Computed values

Task: estimate the MACE-MPA-0 (machine-learned potential) result for cubic inverse perovskite Ba3NSb (remark: without LO-TO splitting).
Answer: top optical phonon 82 cm-1

Task: estimate the GFN1-xTB (tight binding) result for InGaAlAs3 (P3m1) (remark: without LO-TO splitting).
Answer: top optical phonon 326 cm-1

Q: What does DFT-PBE give for Ni2Si (Fm-3m) (remark: without LO-TO splitting)?
A: The top optical phonon is 385 cm-1.

Task: estimate the PET-MAD-S 1.6 (machine-learned potential) result for MgCdSn2O6 (R3) (remark: without LO-TO splitting).
Answer: top optical phonon 638 cm-1

Task: estimate the GFN1-xTB (tight binding) result for In3AlGa2N6 (P31m) (remark: without LO-TO splitting).
Answer: top optical phonon 494 cm-1

Task: estimate the DFT-PBEsol result for cristobalite-type boron arsenate (+1% biaxial strain parallel to (110)) (remark: without LO-TO splitting).
Answer: top optical phonon 941 cm-1

Q: What does optB88-vdW give for 3R-WS2 (R3m) (at 1 GPa) (remark: without LO-TO splitting)?
A: The top optical phonon is 422 cm-1.
When WS2 (P63/mmc) at ambient pressure is measured, the highest zone-centre phonon is 438.3 cm⁻¹ (powder, 300 K, infrared reflectance).

Task: estimate the DFT-PBEsol result for cubic barium titanate (Pm-3m) (+1% strain along [110], no Poisson relaxation) (remark: without LO-TO splitting).
Answer: top optical phonon 463 cm-1
In experiments on unstrained BaTiO3 (P4mm), the highest zone-centre phonon is 515 cm⁻¹ (single crystal, Raman).

Task: estimate the DFT-PBEsol result for HfHg2 (Fd-3m) (remark: without LO-TO splitting).
Answer: top optical phonon 219 cm-1

Q: What does DFT-PBEsol give for a two-dimensional structure of molybdenum ditelluride (MoTe2) (remark: without LO-TO splitting)?
A: The top optical phonon is 295 cm-1.

Q: What does SevenNet-l3i5 (machine-learned potential) give for Nb2AlCN2 (I4mm) (remark: without LO-TO splitting)?
A: The top optical phonon is 650 cm-1.

Task: estimate the SevenNet-l3i5 (machine-learned potential) result for KTa3O8 (Pmmn) (remark: without LO-TO splitting).
Answer: top optical phonon 973 cm-1

Q: What does bond-order (force field) give for zinc-blende gallium arsenide (+2% biaxial strain parallel to (001)) (remark: without LO-TO splitting)?
A: The top optical phonon is 299 cm-1.
Measurements on unstrained GaAs (F-43m) find a highest zone-centre phonon of 269 cm⁻¹ (far-infrared ellipsometry).

Task: estimate the DFT-PBEsol result for GeSiO4 (P21) (-1.5% biaxial strain parallel to (001)) (remark: without LO-TO splitting).
Answer: top optical phonon 1129 cm-1

Q: What does Tersoff (force field) give for wurtzite zinc oxide (under uniaxial strain of +1.2% in the [0001] direction) (remark: without LO-TO splitting)?
A: The top optical phonon is 660 cm-1.
Experiment gives ZnO (P63mc) a highest zone-centre phonon of 552 cm⁻¹ (the silent B1 mode, at 10 K, by inelastic neutron scattering, on a single crystal).

Q: What does PET-OMAD-S+D3(BJ) (machine-learned potential) give for silica (SiO2) (Fd-3m) (under uniaxial strain of +1.2% in the [111] direction) (remark: without LO-TO splitting)?
A: The top optical phonon is 1181 cm-1.
Experiment gives unstrained SiO2 (P42/mnm) a highest zone-centre phonon of 966.2 cm⁻¹ (Raman).

Q: What does MACE-MPA-0 (machine-learned potential) give for LiCuH2 (P63/mmc) (remark: without LO-TO splitting)?
A: The top optical phonon is 1116 cm-1.

Q: What does PET-OMat-S (machine-learned potential) give for Fe2Co7Pd (P3m1) (remark: without LO-TO splitting)?
A: The top optical phonon is 275 cm-1.

Task: estimate the SevenNet-0 (machine-learned potential) result for Cs2YTa2O8 (P4/mmm) (remark: without LO-TO splitting).
Answer: top optical phonon 857 cm-1

Q: What does SevenNet-l3i5 (machine-learned potential) give for Mg4SnS3Te2 (I4mm) (remark: without LO-TO splitting)?
A: The top optical phonon is 347 cm-1.

Q: What does PET-OMat-S (machine-learned potential) give for FeCo9 (Amm2) (remark: without LO-TO splitting)?
A: The top optical phonon is 271 cm-1.

Q: What does BLYP give for AlB2-type vanadium diboride (remark: without LO-TO splitting)?
A: The top optical phonon is 866 cm-1.

Task: estimate the r²SCAN+D3(BJ) result for 1T-titanium diselenide (remark: without LO-TO splitting).
Answer: top optical phonon 308 cm-1

Task: estimate the PET-OMat-S (machine-learned potential) result for TaWO5 (Amm2) (remark: without LO-TO splitting).
Answer: top optical phonon 853 cm-1

Task: estimate the PET-MAD-S 1.6 (machine-learned potential) result for SrCd2As2 (P-3m1) (-1.2% biaxial strain in the (0001) plane) (remark: without LO-TO splitting).
Answer: top optical phonon 167 cm-1

Task: estimate the PET-OMAD-S (machine-learned potential) result for MgZnO2 (P4/mmm) (under uniaxial strain of -1% in the [100] direction) (remark: without LO-TO splitting).
Answer: top optical phonon 498 cm-1

Q: What does SevenNet-l3i5 (machine-learned potential) give for H2TaNbO6 (R-3) (remark: without LO-TO splitting)?
A: The top optical phonon is 1302 cm-1.

Task: estimate the DFT (r2SCAN) result for CSi3 (P-4m2) (remark: without LO-TO splitting).
Answer: top optical phonon 628 cm-1

Task: estimate the DFT (r2SCAN) result for indium sulfide (In2S3) (R-3) (remark: without LO-TO splitting).
Answer: top optical phonon 334 cm-1
In the lab, In2S3 (tetragonal defect spinel, I41/amd) shows a highest zone-centre phonon of 367 cm⁻¹ (Raman scattering).

Q: What does PET-OMAD-S (machine-learned potential) give for Ag2HgSiTe4 (I-42m) (remark: without LO-TO splitting)?
A: The top optical phonon is 338 cm-1.

Task: estimate the DFT-PBEsol result for Mg5ZnO6 (P31m) (at 5 GPa) (remark: without LO-TO splitting).
Answer: top optical phonon 595 cm-1

Q: What does DFT-PBEsol give for In2GaAlO6 (R3) (remark: without LO-TO splitting)?
A: The top optical phonon is 650 cm-1.